1. AlCl3 (space group C2/m), sheet, 2 layers: DFT-HSE06 computed smallest direct gap 6.842 eV
2. GeSi5(100) slab (space group Imm2, orthorhombic), 3.9 Å thick hydrogen-passivated film: HSEsol computed smallest direct gap 2.842 eV
3. KTlCl2 (space group P-3m1, trigonal): HSE06@PBE computed smallest direct gap 4.581 eV
4. In3AlN4 (space group P3m1), (11-20) surface, 5.1 Å film: DFT-PBE computed smallest direct gap 0.490 eV
5. YSc2N3(110) slab (space group I4/mmm, tetragonal), d_slab = 6.9 Å: AM05 (remark: doubtful: the gap is so narrow that the bands may be crossed or inverted) computed smallest direct gap 0.019 eV
6. orthorhombic tridymite (SiO2) (space group C222_1, orthorhombic): DFT-HSE06 computed smallest direct gap 7.340 eV; vs measured: SiO2 (P42/mnm): optical gap 8.75 eV (single crystal, 290 K, optical absorption threshold)
7. InSe (space group R3m, rhombohedral), 2D sheet, 2 monolayers: HSE03 computed smallest direct gap 1.700 eV; vs measured: bulk InSe (rhombohedral, R3m): smallest direct gap 1.35 eV
8. scotlandite (PbSO3): PBE+rVV10L computed smallest direct gap 3.294 eV
9. CaSrO4 (space group I422, tetragonal): PBE0@PBE computed smallest direct gap 5.996 eV
10. Na5SrCaP3 (space group I-4m2, tetragonal): DFT-PBEsol computed smallest direct gap 0.796 eV
11. CuPt-ordered In2PAs(11-20) slab (space group R3m, rhombohedral), d_slab = 8.5 Å: PW91 computed smallest direct gap 1.052 eV
12. ZrSiC2(11-20) slab (space group P3m1, trigonal), d_slab = 8.2 Å: DFT-PBE (remark: doubtful: the cells may differ in a second way, such as a distortion that only some of them made, so their differences needn't come from the stated change) computed smallest direct gap 0.554 eV